First-principles data

formula, symmetry, functional, calculated band gap [eV], expt.
AgIn8GaAl6O24, Amm2, r²SCANh, 1.7, -
SrYAl3O7, "Cmm2, No. 35", HSE06, 6.0, -
LiSbS2, R-3, HSE06, 1.9, -
Zr4InC3, "P63/mmc, No. 194", r²SCAN, 0.0, -
cubic Mg3P2, -, HSE06, 2.2, band gap = 1.6 eV (approximate value)
YNb3O6, P63/mcm, HSE06, 2.0, -
Lu2Zr3S9, R-3m, DD-r²SCANH with spin-orbit coupling, 2.5, -
Mg3Ga3N5, "R3m, No. 160", HSE06, 2.3, -
monoclinic Cu2GeS3, -, r²SCAN+rVV10, 0.5, band gap = 1.59 eV (exciton photoluminescence)
Au4Si5O12, "I-4, No. 82", HSE06, 4.0, -
Al2SiS2, "R3m, No. 160", r²SCAN+D4, 0.5, -
AgCuSnTe3, "P21/m, No. 11", r²SCAN+rVV10, 0.0, -